Simulation summary

Calculations on CuNb7 [I4/mmm] with DFT-r2SCAN yield an average DOS within approximately ±0.2 eV of the Fermi level of 1.007 states/eV per atom. Calculations on FeSi (iron monosilicide) [P21/c] with DFT-PBEsol yield a net spin moment of 0.4 Bohr magnetons per atom. As measured, FeSi (phase not stated) has a saturation moment per atom of 0.1 μB (5 K, disordered alloy, per Fe atom, magnetisation measurements). With r2SCAN+D3(BJ), we obtain for SbTeSe4 [P2/m] a volume per atom of 27 Å^3/atom. Calculations on AgH4C2N3Se2 [P21/c] with HSE06+D3(BJ) yield a CBM effective mass of 1.05 m₀. Calculations on CaF2 [P63/mmc] (at 12 GPa) with DFT-PBEsol yield a volume per atom of 11 Å^3/atom. When CaF2 (Fm-3m) at ambient pressure is measured, the volume is 13.50 Å³/atom (100 K, diffraction). With mTASK, we obtain for Pb4CdS4Se [R3m] (+2.25% axial strain in the [11-20] direction) (remark: doubtful) a CBM effective mass of 0.28 m₀. Calculations on CrBaPO6 [P312] with DFT-PBEsol yield a bulk modulus K of 122 GPa. Calculations on Zr5Ru4In [P4/mmm] (+2.4% uniaxial strain along [100]) with mBEEF yield a volume per atom of 18 Å^3/atom. With DFT-HSE06, we obtain for Cd3ZnS3Te [P3m1] (at 4 GPa) a calculated direct band gap of 0.679 eV. With DFT-r2SCAN, we obtain for YIn2AlN4 [C2/m] (on the lattice of YSc2AlN4) a calculated VBM–CBM gap of 1.8 eV. With DFT-r2SCAN, we obtain for CuZnMg5Ca [C2/m] an average DOS within approximately ±0.4 eV of the Fermi level of 0.434 states/eV per atom and a ΔE vs. Imm2 order of 1.061 meV per atom. With DFT-r2SCAN, we obtain for Tl5Ag [I4/mcm] a volume per atom of 29 Å^3/atom.